Q: What does r2SCAN+rVV10 give for Ge7As (space group P-3m1)?
A: The volume per atom is 22.5 Å^3/atom.

Task: estimate the r2SCAN result for Al$_2$NiFe (space group Fm$\bar{3}$m, No. 225).
Answer: volume per atom 11.8 Å^3/atom

Task: estimate the r2SCAN result for Ga$_3$Ni$_2$Co$_2$ (space group R3, No. 146).
Answer: volume per atom 11.8 Å^3/atom

Task: estimate the r2SCAN result for InNaN (space group P6$_3$/mmc, No. 194).
Answer: volume per atom 19.5 Å^3/atom

Q: What does r2SCAN give for IrCa$_3$NaO$_6$ (space group R$\bar{3}$c, No. 167)?
A: The volume per atom is 12.4 Å^3/atom.

Q: What does r2SCAN give for Zr$_7$Ba$_6$CsO$_{21}$ (space group R$\bar{3}$, No. 148)?
A: The volume per atom is 15.0 Å^3/atom.

Task: estimate the r2SCAN+U+rVV10 result for MnO(SO4) (space group C2/c).
Answer: volume per atom 10.9 Å^3/atom

Task: estimate the r2SCAN result for Ga$_2$Pt$_5$Er (space group I4/mmm, No. 139).
Answer: volume per atom 15.8 Å^3/atom

Task: estimate the r2SCAN+rVV10 result for Al$_2$InSbAs$_2$ (space group Cmc2$_1$, No. 36).
Answer: volume per atom 26.3 Å^3/atom

Q: What does r2SCAN+U give for V$_2$HfO$_7$ (space group Pmmn, No. 59)?
A: The volume per atom is 15.0 Å^3/atom.
When V2HfO7 (Pa-3) is measured, the volume is 16.77 Å³/atom (diffraction).

Q: What does r2SCAN give for PaAcC$_2$ (space group R$\bar{3}$m, No. 166)?
A: The volume per atom is 19.3 Å^3/atom.

Q: What does r2SCAN give for Ag3Ge5As6 (space group I-43m)?
A: The volume per atom is 22.0 Å^3/atom.